Calculated properties

Be2Zn5S5Se2 (R3m, No. 160) / r2SCAN meta-GGA / atomic volume 19.0 A^3/atom
ordered AgAl0.5Ga0.5S0.5Te1.5 (P1, No. 1) / HSE06 hybrid DFT / atomic volume 28.2 A^3/atom
strontium pyrotantalate (Cmcm, No. 63) / r2SCAN meta-GGA / atomic volume 14.1 A^3/atom [experiment: Sr2Ta2O7 (Cmc21): volume = 13.84 Å³/atom (diffraction)]
WMo2S2Se2Te2 (P3m1, No. 156), (0001) in-plane biaxial strain of -1% / r2SCAN+D3(BJ) / strain perpendicular to the (0001) plane 0.365 %
ordered TiRhSb0.75As0.25 (P-43m, No. 215) / r2SCAN meta-GGA / computed direct band gap 0.935 eV
ordered Ba0.5Sr0.5SnSe2 (P2/m, No. 10) / GLLB-SC / electron effective mass m* 0.27 m_e
Sr4Ca4Mg3Ag (P1, No. 1), P = 4 GPa / r2SCAN meta-GGA (remark: doubtful: the cells may differ in a second way, such as a distortion that only some of them made, so their differences needn't come from the stated change) / DOS near EF (about ±0.4 eV) 0.859 states/eV per atom
ZrNbO4 (I-4m2, No. 119) / PBEsol+DMFT / largest long-lived d-shell local moment in the paramagnetic state 0.599 μB / max. instantaneous d moment 1.481 μB / quasiparticle mass enhancement 1.723